Simulation summary

1. GeTa3C3Sn (R3m): PET-OMAD-S (machine-learned potential) second-order elastic constant C44 30.99 GPa
2. W (Im-3m): DFT (PBE) second-order elastic constant C44 143.4 GPa; vs experiment: C44 151 GPa (bcc, single crystal, 298 K)
3. PbVCSn (P3m1): PET-OMat-S (machine-learned potential) second-order elastic constant C44 21.38 GPa, νH 0.306, longitudinal wave speed cL in a polycrystal 3.656 km/s, transverse wave speed cT in a polycrystalline solid 1.932 km/s, elastic Debye temperature θD 231.7 K
4. Zn2Cd4SSe5 (P3m1): MACE-MPA-0 (machine-learned potential) second-order elastic constant C44 13.77 GPa, νH 0.341, longitudinal wave speed cL in a polycrystal 3.650 km/s, transverse wave speed cT in a polycrystalline solid 1.794 km/s, elastic Debye temperature θD 199.2 K
5. Cu2NiPt (R-3m): MACE-MPA-0 (machine-learned potential) second-order elastic constant C44 53.61 GPa, νH 0.329, longitudinal wave speed cL in a polycrystal 4.574 km/s, transverse wave speed cT in a polycrystalline solid 2.309 km/s, elastic Debye temperature θD 328.7 K
6. Sn4In2NiPd (P-3m1): SevenNet-l3i5 (machine-learned potential) second-order elastic constant C44 15.46 GPa, νH 0.399, longitudinal wave speed cL in a polycrystal 3.062 km/s, transverse wave speed cT in a polycrystalline solid 1.254 km/s, elastic Debye temperature θD 146.4 K
7. Pb2Fe3 (R-3m): PET-OMat-S (machine-learned potential) second-order elastic constant C44 35.81 GPa, νH 0.312, longitudinal wave speed cL in a polycrystal 3.281 km/s, transverse wave speed cT in a polycrystalline solid 1.716 km/s, elastic Debye temperature θD 218.7 K
8. BiCd3O8 (R-3m): MACE-MPA-0 (machine-learned potential) second-order elastic constant C44 17.66 GPa, νH 0.261, longitudinal wave speed cL in a polycrystal 2.970 km/s, transverse wave speed cT in a polycrystalline solid 1.688 km/s, elastic Debye temperature θD 210.3 K
9. CoPd3Cu2Sn6 (P-3m1): MACE-MPA-0 (machine-learned potential) second-order elastic constant C44 43.98 GPa
10. AlGaB2N4 (R3m): PET-OMAD-S (machine-learned potential) second-order elastic constant C44 114.5 GPa, νH 0.271, Vickers hardness (empirical model) 20.32 GPa, longitudinal wave speed cL in a polycrystal 9.952 km/s, transverse wave speed cT in a polycrystalline solid 5.578 km/s, elastic Debye temperature θD 910.5 K
11. AgGaTe2 (I-42d): PET-MAD-S 1.6 (machine-learned potential) second-order elastic constant C44 22.46 GPa, νH 0.336, longitudinal wave speed cL in a polycrystal 3.404 km/s, transverse wave speed cT in a polycrystalline solid 1.693 km/s, elastic Debye temperature θD 180.5 K; vs experiment: longitudinal speed of sound 2.99 km/s, Debye temperature 212 K (chalcopyrite)
12. Cd2PtLi (Fm-3m): DFT (PBEsol) second-order elastic constant C44 63.67 GPa, νH 0.374
13. AlCoBi2O6 (R3): MACE-MPA-0 (machine-learned potential) second-order elastic constant C44 40.27 GPa, νH 0.297, longitudinal wave speed cL in a polycrystal 4.286 km/s, transverse wave speed cT in a polycrystalline solid 2.304 km/s, elastic Debye temperature θD 332.4 K
14. Pd (Fm-3m): AM05 second-order elastic constant C44 77.36 GPa, νH 0.381, longitudinal wave speed cL in a polycrystal 4.744 km/s, transverse wave speed cT in a polycrystalline solid 2.083 km/s, elastic Debye temperature θD 287.4 K; vs experiment: C44 71.7 GPa (single crystal), Poisson's ratio 0.3893 (cubic, 298 K), longitudinal speed of sound 4540 m/s (fcc, 293 K), transverse speed of sound 1900 m/s, or 1.9 km/s (fcc), Debye temperature 275 K (fcc, 298 K, calorimetric)
15. Sn2BiNaO6 (P4/mmm): SevenNet-0+D3(BJ) (machine-learned potential) second-order elastic constant C44 63.69 GPa, νH 0.289, longitudinal wave speed cL in a polycrystal 6.051 km/s, transverse wave speed cT in a polycrystalline solid 3.294 km/s, elastic Debye temperature θD 461.6 K
16. fcc Au: rSCAN second-order elastic constant C44 30.13 GPa; vs experiment: C44 42 GPa (fcc)
17. Ti3Ta2Ru4Cu (P4mm): MACE-MPA-0 (machine-learned potential) second-order elastic constant C44 68.17 GPa, νH 0.342, longitudinal wave speed cL in a polycrystal 5.124 km/s, transverse wave speed cT in a polycrystalline solid 2.512 km/s, elastic Debye temperature θD 340.2 K
18. WS3 (Pm-3m): DFT (PBEsol) second-order elastic constant C44 23.44 GPa, νH 0.315, longitudinal wave speed cL in a polycrystal 5.924 km/s, transverse wave speed cT in a polycrystalline solid 3.078 km/s, elastic Debye temperature θD 351.1 K
19. Sn2ZnCdO6 (R3): SevenNet-l3i5 (machine-learned potential) second-order elastic constant C44 20.72 GPa, νH 0.370, longitudinal wave speed cL in a polycrystal 5.185 km/s, transverse wave speed cT in a polycrystalline solid 2.357 km/s, elastic Debye temperature θD 338.8 K
20. MoCrC2 (R-3m): PET-OMat-S (machine-learned potential) second-order elastic constant C44 158.8 GPa, νH 0.273, longitudinal wave speed cL in a polycrystal 7.587 km/s, transverse wave speed cT in a polycrystalline solid 4.242 km/s, elastic Debye temperature θD 663.7 K
21. PtSe (Fm-3m): DFT (r2SCAN) second-order elastic constant C44 18.17 GPa, νH 0.379
22. ZnCdMgTe3 (P3m1): PET-OMAD-S (machine-learned potential) second-order elastic constant C44 12.81 GPa, νH 0.334, longitudinal wave speed cL in a polycrystal 3.432 km/s, transverse wave speed cT in a polycrystalline solid 1.715 km/s, elastic Debye temperature θD 180.8 K
23. SiSSe (P3m1), using the GeSSe cell parameters: PET-OMat-S+D3(BJ) (machine-learned potential) second-order elastic constant C44 4.61 GPa, νH 0.180
24. ScInN2 (P3m1): MACE-MPA-0 (machine-learned potential) second-order elastic constant C44 42.96 GPa, νH 0.322, longitudinal wave speed cL in a polycrystal 5.760 km/s, transverse wave speed cT in a polycrystalline solid 2.953 km/s, elastic Debye temperature θD 397.2 K